DFT results

compound  symmetry  system  method  remark  result  expt.
KBrCl6  C2/m  +4.5% shear strain between [100] and [010]  revPBE0  doubtful: the step to a band edge, which was taken from another method's bands, may not hold here  calculated band gap 4.1 eV  -
ScIr2Cd  Fm-3m, cubic  -  optB86b-vdW  -  density of states within about 0.2 eV of the Fermi level 0.522 states/eV per atom; mean Fermi velocity 6.149 10⁵ m/s; shear modulus (Hill average) 61.79 GPa; Young's modulus (Hill average) 166.2 GPa; elastic constant C11 216.8 GPa; elastic constant C12 159.9 GPa  -
Cr3Ru4Zn  R-3m  -  DFT-PBEsol  -  density 10.19 g/cm³; mean distance to the nearest neighbour 2.514 Å; lattice constant a 4.162 Å; lattice constant c 20.39 Å; mean distance from the Cr site to its first shell of neighbours 2.675 Å  -
Mg3Pt2In2  R-3m  -  DFT-PBEsol  -  bulk modulus 95 GPa  -
AgCo4  I4/m  -3% biaxial strain in the (001) plane  DFT-PBEsol  -  density of states within about 0.2 eV of the Fermi level 0.966 states/eV per atom; spin polarisation near the Fermi level -67.63 %; largest spin moment on one atom 1.632 μB; magnetocrystalline anisotropy (positive for an easy axis) 0.046 meV/atom; magnetocrystalline anisotropy per volume (positive for an easy axis) 0.645 MJ/m³; orbital moment of the most magnetic element 0.078 μB  -
La2Cu6Al  P-3m1, trigonal  -  MS-PBEl  doubtful: it includes the strain energy of another functional's geometry  formation energy -0.2 eV per atom  -
C16H6Cl2N4  P21/c  at 1.5 GPa  r2SCAN+D3(BJ)  -  longest distance from C to its first shell of neighbours 1.489 Å; change in volume -8.518 %  -
Ti3CoNi2Si3  P3m1, trigonal  -  OFR2  -  density of states within about 0.2 eV of the Fermi level 0.512 states/eV per atom  -
Ga5Sn3  P4/mmm, tetragonal  -  optB88-vdW  -  calculated band gap 0.0 eV  -
CaCdMn8As4  P2/m  -  DFT-PBEsol  doubtful: the cells may be in different spin or electronic states, so their differences needn't come from the stated change  net magnetic moment 0.5 μB per atom  -
Ba2FePbO6  Fm-3m, cubic  -  CHGNet 0.3.0 (machine-learned potential)  not the ground state; without LO-TO splitting  highest zone-center phonon frequency 634 cm⁻¹  -
ScNbMnFe  P42/mmc, tetragonal  -  TM  -  density of states within about 0.4 eV of the Fermi level 1.006 states/eV per atom; spin polarisation near the Fermi level -21.42 %; largest spin moment on one atom 0.254 μB  -
Na2FeGeS4  C2, monoclinic  UUD spin structure  DFT-PBEsol  -  largest spin moment on one atom 3.132 μB; energy relative to the parallel start 2.591 meV per Fe atom  -
SrMnSb2  P4/nmm, tetragonal  biaxial ε_∥ = -0.75%, (001) plane  DFT (LDA)  -  largest spin moment on one atom 3.526 μB  unstrained SrMnSb2 (orthorhombic Pnma): ordered moment 4 μB (single crystal, for Mn, 80 K, single-crystal neutron diffraction)
Zr4Au4AlGa3  P-43m, cubic  +1% axial strain in the [001] direction  DFT-HSE06  -  calculated smallest direct gap 0.935 eV; median energy of the optical transitions 3.108 eV; energy relative to the unstrained cell 0.738 meV/atom; uniaxial stress, positive in tension 1.153 GPa  -
Mo3VS8  P-6m2, hexagonal  biaxial ε_∥ = +0.75%, (0001) plane  rev-vdW-DF2  -  strain normal to the (0001) plane -0.321 %  -